tetragonal Ba2Zr2Pd3O8 [I4/mmm, #139] was studied in LDA, where its calculated band-gap energy equals 0.0 eV.
trigonal LaLuAl2O6 [P-3m1, #164] (at the lattice parameters of YLuAl2O6) was studied in AM05, where its calculated band-gap energy equals 3.5 eV.
3C-SiC [F-43m] was studied in HSE06@PBE, where its calculated band-gap energy equals 2.3 eV. In the lab, SiC (F-43m) shows a band gap of 2.2 eV (β (cubic, diamond-type)).
half-Heusler ZrCoAs was studied in HSE03, where its calculated band-gap energy equals 1.7 eV.
Within GGA-PBEsol, Si7C3 [Imm2] is found to have a calculated band-gap energy of 0.0 eV.
monoclinic Hf3C2N [C2/m, #12] (biaxial ε∥ = +0.75%, (010) plane) was studied in GGA-PBEsol, where its calculated band-gap energy equals 0.0 eV.
hexagonal TiO2 [P6222, #180] was studied in RPBE, where its calculated band-gap energy equals 3.5 eV. As measured, TiO2 (anatase, I41/amd) has a band gap of 3.14 eV (powder, single-beam photoacoustic spectroscopy).
tetragonal Pb2AlTaO6 [P4/mmm, #123] (+3% shear deformation between [001] and [110]) was studied in GGA-PBEsol, where its calculated band-gap energy equals 1.4 eV.
tetragonal Pb2HfTiO6 [P4mm, #99] (biaxial ε∥ = +0.75%, (100) plane) was studied in GGA-PBE, where its calculated band-gap energy equals 2.4 eV.
wurtzite MgTe was studied in HSE03, where its calculated band-gap energy equals 3.1 eV. Experiment gives MgTe (P63mc) a band gap of 3.49 eV (β, wurtzite, direct).
Within PBE0, tetragonal ZrO2 [P42/nmc, #137] (+1% uniaxial deformation along [110]) is found to have a calculated band-gap energy of 6.4 eV. When unstrained ZrO2 (tetragonal, P42/nmc) is measured, the band gap is 5.8 eV.
Within HSE, tetragonal HgSnSTe [P4/mmm, #123] (pressure: 4 GPa) is found to have a calculated band-gap energy of 0.0 eV.